Compound & Symmetry & Functional & Remark & Result & experiment \\
\hline
Pt$_{2}$La$_{2}$GeSi$_{5}$ & P4mm, tetragonal & DFT-r2SCAN & - & density 7.81 g/cm3; ΔE vs. competing phases 23 meV atom⁻¹; cohesive energy per atom 5.51 eV atom⁻¹; electronic DOS g(E$_{F}$) 0.24 per eV per atom & - \\
UO$_{2}$(OH)$_{2}$·H$_{2}$O & Ima2, orthorhombic & DFT-HSE06 & - & computed bandgap 4.00 eV & - \\
MnTlO$_{2}$ & C2/m, monoclinic & r²SCAN+U+rVV10 & - & average volume per atom 13.6 A^3/atom & - \\
Pd$_{3}$MnN & Pm-3m, cubic & DFT-PBE & - & total magnetic moment per atom 0.00 μB/atom & - \\
Al$_{4}$Mo$_{2}$Sc & I4/mmm, tetragonal & DFT-r2SCAN & - & shear modulus G 95 GPa; E 233 GPa & - \\
chalcopyrite CuBSe2 & I-42d & r²SCAN+rVV10 & - & density 5.77 g/cm3; ΔE vs. competing phases 33 meV atom⁻¹; cohesive energy per atom 4.15 eV atom⁻¹ & - \\
IrRhTe$_{4}$ & Pmn2$_{1}$, orthorhombic & DFT-r2SCAN & - & relative mass taken up as O$_{2}$ in the first step 11.9 % & - \\
FeCoF$_{6}$ & P4/mmm, tetragonal & r²SCAN linear response, Monte Carlo & - & AFM transition temperature T_N from linear-response J$_{ij}$ 578 K & - \\
ThIn$_{2}$F$_{6}$ & P-62m, hexagonal & DFT-HSE06 & - & total magnetic moment per atom 0.00 μB/atom & - \\
ZrNaSiN$_{3}$ & Cmcm, orthorhombic & DFT-PBE & - & density 3.61 g/cm3; ΔE vs. competing phases 259 meV atom⁻¹; cohesive energy per atom 5.49 eV atom⁻¹ & - \\
SrAlSi & P63/mmc & DFT-r2SCAN & - & density 3.16 g/cm3; ΔE vs. competing phases 9 meV atom⁻¹; cohesive energy per atom 3.81 eV atom⁻¹; electronic DOS g(E$_{F}$) 0.38 per eV per atom & - \\
WNa$_{3}$O$_{3}$F$_{3}$ & R3, rhombohedral & r²SCAN+rVV10 & - & average volume per atom 12.9 A^3/atom & - \\
chromium vanadate & P4$_{3}$, tetragonal & r²SCAN+U & - & largest atomic magnetic moment 2.34 μB; saturation magnetisation μ_0M_s 0.58 T; energy gain of the FM state over the most stable alternative spin configuration 8 meV per magnetic atom & CrVO4 (Cmcm): ordered moment = 2.1 μB (powder, for Cr, 4.2 K, low-resolution neutron diffraction) \\
Cu2NiO3 & Pmmn & DFT-r2SCAN & - & density 6.63 g/cm3; ΔE vs. competing phases 38 meV atom⁻¹; cohesive energy per atom 4.35 eV atom⁻¹ & - \\
AlYBa$_{2}$Se$_{5}$ & P2$_{1}$/m, monoclinic & DFT-HSE06 & - & computed E$_{g}$^dir 2.15 eV & - \\
defect pyrochlore CrNiRbF$_{6}$ & Imma, orthorhombic & DFT-PBE & - & total magnetic moment per atom 0.11 μB/atom & - \\
NO2 & Cm & r²SCAN+D4 & - & total magnetic moment per atom 0.00 μB/atom & - \\
copper disulfide & Pnnm, orthorhombic & DFT-r2SCAN & - & average volume per atom 16.4 A^3/atom & CuS2 (P21): volume = 15.46 Å³/atom (293 K, diffraction) \\
Sr11Os4O24 & I41/a & r²SCAN+rVV10 & the magnetic order is undecided & largest atomic magnetic moment 0.82 μB; saturation magnetisation μ_0M_s 0.04 T; energy gain of the FM state over the most stable alternative spin configuration -5 meV per magnetic atom & - \\
GaFe$_{3}$Ge$_{2}$ & P6/mmm, hexagonal & DFT-PBE & - & enthalpy of formation -0.19 eV atom⁻¹ & - \\
ytterbium disilicide & P6/mmm, hexagonal & DFT-r2SCAN & - & B$_{0}$ 80 GPa & - \\
Sr3FeO5 & Immm & r²SCAN+U+rVV10 & - & density 5.21 g/cm3; ΔE vs. competing phases 89 meV atom⁻¹; electronic DOS g(E$_{F}$) 0.29 per eV per atom & - \\
Al$_{2}$PtGd & Cmcm, orthorhombic & DFT-r2SCAN & the magnetic order is undecided & total magnetic moment per atom 0.00 μB/atom & - \\
InNiCsF$_{6}$ & F-43m, cubic & r²SCAN+U & - & density 4.85 g/cm3 & - \\
sodium hexafluorotantalate & Fm-3m, cubic & DFT-r2SCAN & - & density 3.62 g/cm3; ΔE vs. competing phases -67 meV atom⁻¹; cohesive energy per atom 5.26 eV atom⁻¹ & - \\
Ba2HoBiO6 & Fm-3m & DFT-PBE & - & density 7.61 g/cm3; ΔE vs. competing phases 10 meV atom⁻¹ & - \\
Ti$_{2}$Xe$_{3}$F$_{14}$ & P-1, triclinic & r²SCAN+D4 & - & enthalpy of formation -2.19 eV atom⁻¹ & - \\
Os$_{2}$CaO$_{6}$ & P-31m, trigonal & DFT-r2SCAN & - & total magnetic moment per atom 0.67 μB/atom & - \\
VCrY$_{2}$O$_{6}$ & P2$_{1}$/c, monoclinic & DFT-PBE & - & density 5.57 g/cm3; ΔE vs. competing phases 39 meV atom⁻¹; cohesive energy per atom 6.51 eV atom⁻¹ & - \\
Co$_{2}$BaS$_{4}$ & I4/m, tetragonal & DFT-r2SCAN & - & enthalpy of formation -0.94 eV atom⁻¹ & - \\
Lu2ScO4Br & Cmcm & DFT-PBE & - & total magnetic moment per atom 0.00 μB/atom & - \\
cubic Laves phase lanthanum dialuminide & Fd-3m, cubic & DFT-PBE & - & computed bandgap 0.00 eV & band gap = 0 eV (a metal, no gap) \\